We ran r2SCAN0 on rock-salt barium monoselenide and found that its average volume per atom is 36.5 Å3/atom. Experiment gives it a volume of 35.94 Å³/atom (diffraction).

We ran PBE on perovskite potassium copper trifluoride (I4/mcm) and found that its formation energy from the elements is -2.09 eV/atom.

We ran revPBE+D3 on AsI3 (R-3) (remark: it relaxed far from the starting structure) and found that its formation energy from the elements is -0.17 eV/atom. Experimentally, AsI3 (R-3) has a formation enthalpy of -58.2 kJ/mol, or -0.151 eV/atom (D0_5, trigonal, 298 K).

When K2Mn(SO4)2·2H2O (P-1) is calculated with r2SCAN+rVV10, the spin moment per Mn atom is 4.24 μB.

We ran HSE06 on AlTa4C3 (P63/mmc) and found that its bulk modulus B is 254 GPa. When AlTa4C3 (P63/mmc) is measured, the bulk modulus is 261 GPa (high-pressure X-ray diffraction).

When B4C (Cm) is calculated with vdW-DF-cx, the bulk modulus B is 238 GPa. Experiment gives B4C (R-3m) a bulk modulus of 240 GPa (ceramic, 298 K, sample density 2514 kg/m3, ultrasonic).

We ran MS2 on LiNO3 (lithium nitrate) (R-3c) and found that its average volume per atom is 9.5 Å3/atom.

We ran r2SCAN+D3 on C14 Mn2Hf and found that its lattice parameter along the a axis is 5.122 angstrom and its c is 8.210 angstrom. Experimentally, Mn2Hf (P63/mmc) has a = 5.007, c = 8.237 Å (MgZn2 type (C14)).

When Be3Mn4Si3O12S (P-43n) is calculated with HSEsol, the spin moment per Mn atom is 4.07 μB.

We ran an optimally tuned hybrid with spin-orbit coupling on LaRhO3 (Pnma) (on the r2SCAN structure) and found that its theoretical VBM–CBM gap is 1.41 eV. In the lab, it shows a band gap of 1.6 eV (perovskite, approximate value).

When PdTe2 (palladium ditelluride) (P-3m1) is calculated with LAK, the formation energy from the elements is -0.23 eV/atom. In experiments on it, the formation enthalpy is -75.75 kJ/mol, or -0.2617 eV/atom (298.15 K, solution calorimetry).

When chalcopyrite copper gallium ditelluride (I-42d) is calculated with RPBE, the isotropic shear modulus is 23.3 GPa, the polycrystalline Young's modulus E is 58.9 GPa, the Poisson coefficient ν in the isotropic approximation is 0.263, the second-order elastic constant C11 is 62.0 GPa, the second-order elastic constant C12 is 31.2 GPa and the second-order elastic constant C13 is 31.0 GPa. As measured, it has a Young's modulus of 60.4 GPa (chalcopyrite, ultrasound).

When Nb2K4S11 (Pca21) is calculated with PBE0, the theoretical smallest direct band-gap energy E_g,dir is 3.05 eV.

When EuTiO3 (Pm-3m) is calculated with r2SCAN+D4, the spin moment per Eu atom is 6.68 μB.

We ran vdW-DF2 on GdRh2Si2 (I4/mmm) and found that its spin moment per Gd atom is 6.98 μB.

We ran rev-vdW-DF2 on klockmannite CuSe (P63/mmc) and found that its average volume per atom is 20.2 Å3/atom. In experiments on CuSe (P63/mmc), the volume is 19.31 Å³/atom (diffraction).

When LiSrAl3N4 (strontium lithium aluminum nitride) (P-1) is calculated with HSEsol, the theoretical smallest direct band-gap energy E_g,dir is 4.34 eV.

When WCl6 (R-3) is calculated with r²SCAN, the average volume per atom is 27.9 Å3/atom. Measurements on WCl6 (R-3) find a volume of 25.50 Å³/atom (diffraction).

When TlPbI3 (thallium lead triiodide) (Cmcm) is calculated with r²SCAN, the lattice parameter along the a axis is 4.663 angstrom and the c is 11.915 angstrom. In the lab, it shows a = 4.622, b = 14.871, c = 11.814 Å (295 K, powder X-ray diffraction, on the paper's own axes).

We ran revTPSS on BaGa4Se7 (BGSe) (Pc) and found that its average volume per atom is 26.6 Å3/atom. As measured, it has a volume of 26.01 Å³/atom (93 K, diffraction).

We ran PBEsol on C15 Rh2Lu and found that its average volume per atom is 16.7 Å3/atom. In the lab, it shows a volume of 17.04 Å³/atom (diffraction).

We ran BEEF-vdW on pyrochlore ytterbium dititanate and found that its lattice parameter along the a axis is 10.177 angstrom. When it is measured, a = 10.03 Å (pyrochlore).

When alpha-magnesium dihydride is calculated with PBE0, the theoretical VBM–CBM gap is 5.57 eV.

We ran RPBE on wittichenite Cu3BiS3 (remark: the highest of several in any direction) and found that its wavenumber of the LO mode at the zone centre is 311 cm⁻¹.

When Hg3Cs2I8 (Cm) is calculated with r²SCAN, the lattice parameter along the a axis is 7.516 angstrom, the lattice parameter b is 22.346 angstrom, the c is 7.921 angstrom and the β angle is 109.52 deg.

We ran G0W0 from r2SCAN, plus r2SCAN's shift by spin-orbit coupling on Cs2Ba3P4O14 (P212121) (on the r2SCAN structure) and found that its theoretical smallest direct band-gap energy E_g,dir is 8.02 eV.

We ran PBE0 on orthorhombic erbium ferrite and found that its ion-clamped dielectric constant is 4.91.

We ran B3LYP on FeGa3 (iron trigallide) (P42/mnm) (on the r2SCAN structure) and found that its theoretical VBM–CBM gap is 1.43 eV.

When B2 AgSc is calculated with revTPSS, the average volume per atom is 19.6 Å3/atom. As measured, AgSc (Pm-3m) has a volume of 19.86 Å³/atom (diffraction).

When SrFe2As2 (strontium iron arsenide) (I4/mmm) is calculated with revPBE+D3, the average volume per atom is 17.8 Å3/atom. When it is measured, the volume is 19.04 Å³/atom (diffraction).

We ran r2SCAN+D3 on mullite-type Ga4Bi2O9 and found that its average volume per atom is 12.9 Å3/atom. In experiments on it, the volume is 12.27 Å³/atom (293 K, diffraction).

When rhombohedral nickel subsulphide is calculated with revTPSS, the average volume per atom is 12.9 Å3/atom. Experiment gives it a volume of 13.60 Å³/atom (diffraction).